MnPd (Pm-3m): theory against experiment

Volume
- calculated, r2SCAN: 14.73 Å³/atom
- calculated, PBEsol: 13.84 Å³/atom
- calculated, SCAN: 14.47 Å³/atom
- calculated, HSEsol: 14.73 Å³/atom
- calculated, r2SCAN0: 15.21 Å³/atom
- calculated, PBE: 14.61 Å³/atom
- calculated, vdW-DF-cx: 14.01 Å³/atom
- calculated, LDA: 13.25 Å³/atom
- calculated, PBE0: 15.28 Å³/atom
- calculated, B3LYP: 15.86 Å³/atom
- calculated, MACE-MPA-0 (a learned potential that was trained on PBE), at its own relaxed structure and not DFT's: 15.2 Å³/atom
- calculated, RPBE: 15.16 Å³/atom
- calculated, vdW-DF3-opt2: 14.19 Å³/atom
- calculated, HSE06: 15.28 Å³/atom
- lab: 15.63 Å³/atom (diffraction)